{"formula": "NbSiC₂", "sg": "P3m1", "xc": "PET-MAD-S 1.6 (machine-learned potential)", "average volume per atom [Å³ per atom]": 12}
{"formula": "Ba2ZrSnO6", "sg": "P4/mmm", "xc": "MS2", "computed direct band gap [eV]": 3.048, "observed": "BaZr0.5Sn0.5O3 (alloy, Pm-3m): band gap 4.2 eV (UV-vis diffuse reflectance at room temperature)"}
{"formula": "Ti₂NI", "sg": "P6̄m2", "xc": "PET-OMAD-S (machine-learned potential)", "ΔH_f [eV atom⁻¹]": -0.7}
{"formula": "MgB₂Br₈", "sg": "P3̄m1", "xc": "DFT (LDA)", "computed direct band gap [eV]": 2.054}